DFT results

When rhombohedral Ge2Te3 (space group R-3, rhombohedral) is calculated with HSE06+D3, the volume is 31.1 Å³/atom.

We ran r2SCAN+U on CeVO4Cl (space group C2/m) and found that its volume is 16.6 Å³/atom.

When trigonal HfTe2 (space group P-3m1, trigonal) is calculated with vdW-DF3-opt2, the volume is 29.6 Å³/atom.

When tetragonal Cs2In7Sb (space group P-4m2, tetragonal) is calculated with r2SCAN, the volume is 33.2 Å³/atom.

We ran r2SCANh on tetragonal MgCdSi2P4 (space group I-4, tetragonal) and found that its volume is 20.9 Å³/atom.

When BaZnGeSe4 (space group Ama2) is calculated with r2SCAN, the volume is 29.3 Å³/atom.

When trigonal BaLa2Te3 (space group P-3m1, trigonal) is calculated with r2SCAN, the volume is 37.0 Å³/atom.

When Y3PdAl3Si2 (space group P-62m) is calculated with r2SCAN, the volume is 19.4 Å³/atom.

We ran r2SCAN on tetragonal ScMo2O6 (space group P42/mnm, tetragonal) and found that its volume is 11.5 Å³/atom.

When monoclinic Ag2CdSiS4 (space group Pc, monoclinic) is calculated with r2SCAN, the volume is 22.3 Å³/atom.

We ran r2SCAN+rVV10 on tetragonal LaAg2Sb2 (space group P4/nmm, tetragonal) and found that its volume is 25.2 Å³/atom.

When orthorhombic K2ZnGe2O6 (space group C2221, orthorhombic) is calculated with r2SCAN, the volume is 15.4 Å³/atom.

When monoclinic CuMg2V2O8 (space group P21/c, monoclinic) is calculated with r2SCAN+U, the volume is 11.1 Å³/atom.

We ran r2SCAN+rVV10 on tetragonal RaZnBi2 (space group I4/mmm, tetragonal) and found that its volume is 33.4 Å³/atom.

When tetragonal SrTiN2 (space group P4/nmm, tetragonal) is calculated with HSE06+D3, the volume is 13.9 Å³/atom.

When BaTe2O6 (space group Cmcm) is calculated with r2SCANh, the volume is 14.6 Å³/atom.

We ran r2SCAN on hexagonal Mg3ReH7 (space group P63/mmc, hexagonal) and found that its volume is 9.7 Å³/atom.

When Tb5AsSe5 (space group C2/m) is calculated with r2SCAN, the volume is 26.2 Å³/atom.

We ran HSE06 on tetragonal Ce3ZrO8 (space group P4/mmm, tetragonal) and found that its volume is 12.5 Å³/atom.

We ran r2SCAN+rVV10 on zinc-blende GaBi and found that its volume is 31.5 Å³/atom.

We ran r2SCAN on tetragonal BaInAlTe4 (space group P4/nbm, tetragonal) and found that its volume is 38.2 Å³/atom.

We ran r2SCAN+rVV10 on In11S16 (space group P-4m2) and found that its volume is 23.6 Å³/atom.

We ran r2SCAN on Sr2CoOsO6 (space group I4/m) and found that its volume is 12.1 Å³/atom.

When ThCr2Si2-type BaPd2As2 (space group I4/mmm, tetragonal) is calculated with r2SCAN, the volume is 21.3 Å³/atom.

When tetragonal Ni5Rh4 (space group I4/mmm, tetragonal) is calculated with LDA, the volume is 11.6 Å³/atom.

We ran r2SCAN on tetragonal NdAlGe (space group I41md, tetragonal) and found that its volume is 22.3 Å³/atom.

When orthorhombic K3In3Bi2 (space group Cmcm, orthorhombic) is calculated with r2SCAN, the volume is 38.5 Å³/atom.

When α-CdSO4 (space group Pmn21) is calculated with r2SCAN, the volume is 12.2 Å³/atom. As measured, CdSO4 (Pmn21) has a volume of 12.12 Å³/atom (diffraction).

When CdI2-type GeI2 (space group P-3m1) is calculated with rev-vdW-DF2, the volume is 35.7 Å³/atom. Experiment gives GeI2 (P-6m2) a volume of 32.94 Å³/atom (diffraction).

When BiMoO4 (space group Pnna) is calculated with r2SCAN, the volume is 13.5 Å³/atom.

We ran rev-vdW-DF2 on AgNO3 (space group R3c) and found that its volume is 12.8 Å³/atom. In the lab, AgNO3 (Pbca) shows a volume of 12.97 Å³/atom (diffraction).

When rhombohedral MgTi4C3 (space group R-3m, rhombohedral) is calculated with r2SCAN, the volume is 12.8 Å³/atom.